skutterudite LaRu4P12: theory against experiment

Band gap. In the lab it is 0 eV (filled skutterudite, a metal, no gap). Calculations give 0.00 eV with optB88-vdW, 0.00 eV with WC, 0.00 eV with DFT-LDA, 0.00 eV with PW91, 0.00 eV with DFT (PBEsol), 0.00 eV with DFT (PBE), 0.00 eV with rev-vdW-DF2, 0.00 eV with r2SCAN+D3(BJ)-ATM, 0.00 eV with r2SCAN meta-GGA and 0.00 eV with rSCAN.

Debye temperature. Experiment gives 603 K (from the low-temperature heat capacity, on a polycrystal). Calculations give 580 K with r2SCAN meta-GGA.

Lattice constant a. Experiment gives 8.056 Å (filled skutterudite), 8.06 Å (powder) and 8.061 Å (filled skutterudite, 300 K, synchrotron diffraction). Calculations give 8.031 Å with PBE0, 7.988 Å with HSEsol, 8.053 Å with SCAN, 8.033 Å with HSE06 hybrid DFT, 8.068 Å with r2SCAN+rVV10, 8.144 Å with optB88-vdW, 8.037 Å with DFT (PBEsol), 8.109 Å with DFT (PBE), 8.195 Å with rVV10, 7.99 Å with DFT-LDA, 8.023 Å with r2SCAN0, 8.046 Å with r2SCAN+D3, 8.024 Å with PBE+D3 and 8.084 Å with r2SCAN meta-GGA.